Calculated properties

compound & symmetry & case & theory & remark & result & experimental value \\
\hline
MgMnC$_2$O$_6$ & R$\bar{3}$, No. 148 & copper atom occupying a manganese lattice site, 1 in 4 & HSE & doubtful & computed largest eigenvalue gap in the neighborhood of the Fermi level 3.136 eV; computed energy gap between occupied and unoccupied states 2.207 eV; net μ$_{spin}$ per cell 14 μB; maximum spin magnetic moment on a single atom 4.617 μB & - \\
Ag$_2$AlF$_5$ & - & (010) surface slab, about 14 Å thick (on the ordered crystal's own axes), with H for the outermost F & HSE & - & ionisation energy 6.53 eV & - \\
InHBr & C2/m, No. 12 & (001) surface, 13.4 Å film & HSE & doubtful: it includes the strain energy of another functional's geometry & E$_{surf}$ 0.05 J m-2 & - \\
CuSiO$_3$ (copper(II) metasilicate) & Pmma, No. 51 & vanadium atom occupying a silicon lattice site, 1 in 8 & rVV10 & not the ground state & net μ$_{spin}$ per cell 7 μB; maximum spin magnetic moment on a single atom 0.650 μB & - \\
LuScTa2O8 & P2 & - & r²SCAN & doubtful & direction-averaged hole mass m$_h$ (harmonic mean) 2.176 m_e & - \\
Ag$_2$WO$_4$ (disilver tungstate) & Pnnm, No. 58 & magnesium atom occupying a silver lattice site (site 3 of 4), 1 in 16 & r²SCAN+D3(BJ)-ATM & - & computed largest eigenvalue gap in the neighborhood of the Fermi level 1.531 eV; computed energy gap between occupied and unoccupied states 0.000 eV & undoped Ag2WO4 (Fd-3m): band gap = 3.21 eV (powder, diffuse reflectance) \\
TaCoNiSi$_3$ & R3m, No. 160 & (11$\bar{2}$0) surface, 3.9 Å film & HSE & - & WF 4.46 eV & - \\
CdSiP2 & I-42d & Na substituting for Cd, 1 in 8 & PET-OMat-S+D3(BJ) (machine-learned potential) & - & energy of substitution 0.45 eV & - \\